Computed values

Calculations on tetragonal Hf2Si2PI (space group #99) with SevenNet-0 (machine-learned potential) (remark: doubtful: it relaxed to a cell whose proportions differ from the given one's by over 8%; without LO-TO splitting) yield a top optical phonon of 339 cm⁻¹.

Calculations on hexagonal InGaSe2 (space group #186) with PBE+D3(BJ) (remark: without LO-TO splitting) yield a top optical phonon of 270 cm⁻¹.

With MACE-MPA-0 (machine-learned potential), we obtain for tetragonal TiNbRu2 (space group #123) (remark: without LO-TO splitting) a top optical phonon of 279 cm⁻¹.

Calculations on tetragonal GeSiS4 (space group #82) (uniaxial strain ε = +1.5% along [001]) with DFT (PBE) (remark: without LO-TO splitting) yield a top optical phonon of 507 cm⁻¹.

With DFT (r2SCAN), we obtain for B3PAs2 (space group Imm2) (+1.6% biaxial strain in the (100) plane) (remark: without LO-TO splitting) a top optical phonon of 745 cm⁻¹.

With DFT (LDA), we obtain for CsCl-type nickel monoaluminide (remark: without LO-TO splitting) a top optical phonon of 309 cm⁻¹.

With PET-MAD-S 1.6 (machine-learned potential), we obtain for monoclinic TaNb5Bi6 (space group #8) (remark: without LO-TO splitting) a top optical phonon of 227 cm⁻¹.

Calculations on tetragonal Sn3Ge (space group #115) (-2.4% (001) biaxial strain, out-of-plane dimension fixed) with PW91 (remark: without LO-TO splitting) yield a top optical phonon of 214 cm⁻¹.

Calculations on MgSnN2 (space group R3m) with MACE-MPA-0 (machine-learned potential) (remark: without LO-TO splitting) yield a top optical phonon of 633 cm⁻¹.

With DFT (PBEsol), we obtain for fluorite thorium dioxide (remark: without LO-TO splitting) a top optical phonon of 451 cm⁻¹. In the lab, it shows a highest zone-centre phonon of 465.7 cm⁻¹ (Raman).

With DFT (PBEsol), we obtain for a sheet of gallium selenide (remark: without LO-TO splitting) a top optical phonon of 313 cm⁻¹.

With DFT (PBEsol), we obtain for hexagonal InAsS2 (space group #187) (remark: without LO-TO splitting) a top optical phonon of 321 cm⁻¹.